Calculations on GaNiHf (space group P-62m) (+3% uniaxial strain along [0001], other dimensions held) with PBEsol (remark: doubtful: the k-mesh, or the interpolation on it, may be too coarse) yield an E_strain of 8.538 meV atom⁻¹ and a uniaxial stress (tension positive) of 5.660 GPa.
Calculations on Al5Co2Mn (space group I4/mmm) with WC yield a density of states N(E) averaged over approximately EF ± 0.2 eV of 0.417 states/eV per atom, a spin polarization near EF of 36.70 % and a largest atomic spin magnetic moment of 2.150 μ_B.
With r²SCAN+D3(BJ), we obtain for C7H5NO5 (space group P-1) a volume of 9.6 Å³ per atom. Experiment gives it a volume of 9.91 Å³/atom (120 K, diffraction).
With PBEsol, we obtain for FeAu2In (space group Pmmm) (+1.5% uniaxial strain along [100]) a net magnetization of 0.00 μ_B/atom.
With HSE06+D3(BJ), we obtain for C2H2BClF3N (space group P-1) (at 1 GPa) a calculated lowest direct band-gap energy E_dir of 6.362 eV.
Calculations on Sc5SiSe4S (space group C2/m) (-1% biaxial strain in the (001) plane) with r2SCAN yield an a-axis length of 11.97 Å, a cell parameter along the b axis of 5.395 Å, a lattice parameter c of 7.640 Å, a calculated density of 4.254 g cm⁻³, a mean nearest-neighbor separation of 2.641 Å and a shortest Si nearest-neighbour distance of 2.638 Å.
With PET-MAD-S 1.6+D3(BJ) (machine-learned potential), we obtain for C4H6Cl10Sn4 (space group P-1) a GH of 4.15 GPa, a Young's modulus (Voigt–Reuss–Hill average) of 10.67 GPa and a Poisson's ratio (Voigt–Reuss–Hill average) of 0.286.
With HISS, we obtain for NbZr8 (space group I4/mmm) a calculated energy gap of 0.00 eV.
With r2SCAN, we obtain for Sc4SiGeSe2 (space group P2/m) a heat of formation of -1.38 eV per atom.
Calculations on RbH2I (space group Pmmn) with SCAN+rVV10 (remark: doubtful: it relaxed to a cell whose proportions differ from the given one's by over 8%) yield a heat of formation of -0.91 eV per atom.
With HSE06+D3(BJ), we obtain for C22H18O2 (space group P-1) (remark: doubtful) a hole effective mass (harmonic mean over directions) of 3.814 m_0.
Calculations on V5W4Nb (space group P4/mmm) with PBEsol yield a volume of 14.4 Å³ per atom.
Calculations on Sn2V (space group Fddd) with r2SCAN yield a θD^el of 323.4 K.
With N12, we obtain for LaSb (space group P4/mmm) a C44 of 10.86 GPa and a Poisson's ratio (Voigt–Reuss–Hill average) of 0.323.
With r2SCAN, we obtain for WCu8 (space group I4/mmm) a heat of formation of 0.21 eV per atom.
Calculations on CrTa2Ba3O9 (space group P-3m1) (-2% uniaxial strain along [0001]) with r²SCAN+rVV10 yield a volume of 13.0 Å³ per atom.
With HSE06, we obtain for ZnCo3Ti2 (space group R-3m) (remark: doubtful: it includes the strain energy of another functional's geometry) a heat of formation of 0.21 eV per atom.
Calculations on NaNCO (space group R3m) (at 4 GPa) with HSE06@PBE yield a calculated lowest direct band-gap energy E_dir of 6.233 eV.
Calculations on MnMgTeO6 (space group P312) (at 8 GPa) with PET-OMat-S (machine-learned potential) (remark: not the ground state) yield a volume of 10.6 Å³ per atom.
With PBEsol, we obtain for PtKH3 (space group P63/mmc) a C44 of 5.95 GPa and a Poisson's ratio (Voigt–Reuss–Hill average) of 0.281.
Calculations on V2WS2Se4 (space group P3m1) (spins alternating (11-20) planes) with SCAN+rVV10 yield a net magnetization of 0.00 μ_B/atom.
Calculations on Al5Cu4Mn (space group P4/mmm) with GAM yield a net magnetization of 0.23 μ_B/atom.
Calculations on CuPd (space group Pmmn) (on the lattice of PdAg) with HSE06 yield a density of states N(E) averaged over approximately EF ± 0.2 eV of 0.253 states/eV per atom, an average vF of 8.441 10⁵ m/s, a GH of 22.51 GPa, a Young's modulus (Voigt–Reuss–Hill average) of 58.03 GPa, a Poisson's ratio (Voigt–Reuss–Hill average) of 0.289 and a longitudinal sound velocity vl (polycrystalline) of 2.953 km/s.
With PBEsol, we obtain for CuSc6TeSe (space group P-62m) a heat of formation of -0.73 eV per atom.